With MACE-MPA-0 (machine-learned potential), we obtain for Al2TaNbO8 in Cm a lowest optical phonon at the zone centre (negative if imaginary) of 101.3 cm⁻¹. Calculations on NaCoW$_{2}$O$_{8}$ in P2/c with PBE+U yield a net magnetic moment of 0.3 μB/atom. Calculations on WPdGe in P$\bar{6}$2m with LDA yield a formation energy of 0.0 eV/atom. With GGA-PBE, we obtain for Na2LiInP2 in P-4m2 a shear modulus (Hill average) of 22.85 GPa, a Young's modulus (Hill average) of 57.04 GPa, an elastic constant C11 of 86.92 GPa, an elastic constant C12 of 7.50 GPa and an elastic constant C13 of 19.08 GPa. Calculations on Zn$_{2}$HgS$_{2}$Te in P3m1 with Stillinger-Weber (force field) yield a bulk modulus of 93 GPa. Calculations on MnNiP in P$\bar{6}$2m with LDA yield a density of states within about 0.2 eV of the Fermi level of 0.658 states/eV per atom, a spin polarisation near the Fermi level of -55.36 % and a largest spin moment on one atom of 2.096 μB. Calculations on BaGa$_{5}$ in P6/mmm with r²SCAN yield a volume of 23 Å³/atom. With rVV10, we obtain for YPbPS in P4/mmm (remark: doubtful: it includes the strain energy of another functional's geometry) a formation energy of -1.1 eV/atom. With GGA-PBE, we obtain for ordered PtNiGe$_{0.5}$Si$_{1.5}$ in Pm (+2% biaxial strain in the (010) plane) a longest distance from Si to its first shell of neighbours of 2.723 Å and a strain normal to the (010) plane of -2.383 %. Calculations on In$_{2}$Al$_{2}$N$_{3}$Sb in P3m1 (at 2 GPa) with r2SCAN+D3(BJ) yield a volume of 16 Å³/atom. With GGA-PBE, we obtain for α-quartz SiO$_{2}$ (+3% uniaxial strain along [1-100], other dimensions held) a theoretical band gap of 5.6 eV. Experimentally, unstrained SiO2 (P3121) has a band gap of 8.6 eV (XPS valence edge plus core-level electron energy loss onset). Calculations on AlGaO$_{3}$ in R32 with r²SCAN yield a theoretical smallest direct gap of 4.986 eV. In experiments on AlGaO3 (alloy, R-3c), the band gap is 6.45 eV (film, XPS energy-loss onset). Calculations on FeCoNi$_{2}$ in R3m (at 3 GPa) with GGA-PBEsol yield a density of states within about 0.2 eV of the Fermi level of 1.196 states/eV per atom, a spin polarisation near the Fermi level of -73.78 % and a largest spin moment on one atom of 2.728 μB. Calculations on Mo2S3Se in P3m1 (+1.5% uniaxial strain along [1-100]) with GFN1-xTB (tight binding) (remark: doubtful: it relaxed to a cell whose proportions differ from the given one's by over 8%) yield a lowest optical phonon at the zone centre (negative if imaginary) of 19.21 cm⁻¹. Calculations on ordered Ta$_{0.5}$Nb$_{0.5}$N in P$\bar{6}$m2 (+2% uniaxial strain along [0001]) with PET-OMAD-S (machine-learned potential) yield a volume of 11 Å³/atom. Calculations on ordered AlP$_{0.25}$As$_{0.25}$Sb$_{0.5}$ in Cm with HSE06@PBE yield a theoretical smallest direct gap of 1.063 eV. Calculations on Ti$_{5}$NiBSi$_{2}$ in Amm2 (+2% biaxial strain in the (001) plane) with GGA-PBEsol yield a lattice constant a of 3.392 Å, a lattice constant b of 11.49 Å, a lattice constant c of 6.372 Å, a density of 4.881 g/cm³, a mean distance to the nearest neighbour of 2.399 Å and a shortest distance from B to its first shell of neighbours of 2.130 Å. Calculations on a two-dimensional (2D) nanosheet of ordered GaSe$_{0.5}$S$_{0.5}$ (-1% biaxial strain in its plane) with PBE+D3(BJ) (remark: doubtful) yield an electron affinity of 3.8 eV. Calculations on Co6ZrSiGe5 in P-6m2 (+1% uniaxial strain along [1-100]) with GGA-PBEsol yield a theoretical band gap of 0.0 eV. With RPBE, we obtain for ordered Si$_{0.5}$Sn$_{0.5}$ in Pmma (-0.75% biaxial strain in the (001) plane) (remark: doubtful) a density of states within about 0.2 eV of the Fermi level of 0.068 states/eV per atom. Calculations on NiAs in F-43m with r²SCAN yield a volume of 18 Å³/atom. Experiment gives NiAs (P63/mmc) a volume of 14.07 Å³/atom (diffraction). With LDA, we obtain for CdSn5O6 in Cmm2 a formation energy of -1.3 eV/atom. With LDA, we obtain for BiSbTe$_{3}$ in P3m1 (at 2 GPa) (remark: doubtful: the gap is so narrow that the bands may be crossed or inverted) a theoretical band gap of 0.0 eV. With SevenNet-l3i5 (machine-learned potential), we obtain for Ba$_{3}$CdF$_{8}$ in Pm a lowest optical phonon at the zone centre (negative if imaginary) of -45.08 cm⁻¹. Calculations on CrNbO$_{4}$ in Cmmm (on the lattice of TiNbO4) with GGA-PBE (remark: without LO-TO splitting) yield a highest zone-center phonon frequency of 647 cm-1. Calculations on W$_{2}$CrO$_{9}$ in P4/mmm with PET-OMat-S (machine-learned potential) yield a lowest optical phonon at the zone centre (negative if imaginary) of -235.2 cm⁻¹. With GGA-PBE, we obtain for a two-dimensional (2D) nanosheet of MnCl$_{2}$ (on the lattice of MgCl2) an electron affinity of 4.6 eV. Calculations on CsCuCl$_{3}$ in Pm$\bar{3}$m with PET-OMat-S (machine-learned potential) yield a volume of 25 Å³/atom. In the lab, CsCuCl3 (P6122) shows a volume of 26.94 Å³/atom (diffraction). With LDA, we obtain for SiGe in Pmma a volume of 21 Å³/atom. With GGA-PBEsol, we obtain for In$_{2}$Al$_{2}$PBi$_{3}$ in Pmm2 (-2.4% biaxial strain in the (010) plane) an energy relative to the unstrained cell of 9.433 meV/atom and a mean in-plane stress, positive in tension of -2.000 GPa. Calculations on Ga3AlP3As in R3m with GW (G0W0 from PBE) yield a theoretical band gap of 2.1 eV. With GGA-PBE, we obtain for Ti$_{3}$VO$_{8}$ in Cm (+1% biaxial strain in the (001) plane) a net magnetic moment of 0.1 μB/atom.